MoVIr2 (space group P4/mmm, No. 123), lattice parameters set to NbVIr2 values | HSE06 | calculated electronic band gap 0.00 eV
CsAlSeS (space group Ama2, No. 40), +1% [001] uniaxial strain | r2SCAN50 | calculated electronic band gap 6.34 eV
Pb3Ge2S3Se2 (space group R3m), on the lattice of Pb3Sn2S3Se2 | r²SCAN (remark: doubtful: the cells may differ in a second way, such as a distortion that only some of them made, so their differences needn't come from the stated change) | calculated electronic band gap 0.93 eV
Sr2AuBiO6 (space group C2/m, No. 12), biaxially strained by -0.8% in the (010) plane | HSE06 | calculated electronic band gap 2.97 eV
MnIr3 (space group P4/mmm, No. 123), biaxially strained by +2.25% in the (110) plane | PBEsol+DMFT (remark: not the ground state) | calculated electronic band gap 0.00 eV
delafossite PdCoO2 (space group R-3m) | TM | calculated electronic band gap 0.00 eV [experimental value: band gap = 0 eV (a metal, no gap)]
RbI (space group F-43m) | PBEsol | calculated electronic band gap 3.88 eV [experimental value: RbI (Fm-3m): optical gap = 5.7 eV (lowest absorption peak)]
PtPdSi (space group P4/nmm, No. 129) | HSE06 | calculated electronic band gap 0.00 eV
GaAl2N3 (space group I4/mmm, No. 139), under an applied pressure of 20 GPa | HLE17 | calculated electronic band gap 3.67 eV [experimental value: GaAl2N3 (alloy, P63mc): band gap = 4.87 eV (film, optical transmittance and reflectance)]
ZrPtGe (space group F-43m, No. 216) | HSE06 | calculated electronic band gap 1.59 eV
Ga3Al2N5 (space group Imm2) | DD-PBE0 | calculated electronic band gap 4.22 eV [experimental value: Al0.4Ga0.6N (alloy, wurtzite, P63mc): band gap = 4.22 eV (film, 295 K, optical transmission)]
PbGe5Si2 (space group P3m1, No. 156) | HSE06 | calculated electronic band gap 0.00 eV
YHfZr2N (space group P4/mmm, No. 123) | HSEsol+SOC | calculated electronic band gap 0.00 eV
ordered RbTa0.5Nb0.5O3 (space group R3m, No. 160), lattice parameters set to K2TaNbO6 values | PBEsol | calculated electronic band gap 1.93 eV
Cd5ZnSe4Te2 (space group Cm, No. 8) | PBEsol | calculated electronic band gap 0.40 eV
ordered Cs0.25Rb0.25Li0.5Cl (space group Amm2, No. 38) | r²SCAN | calculated electronic band gap 5.90 eV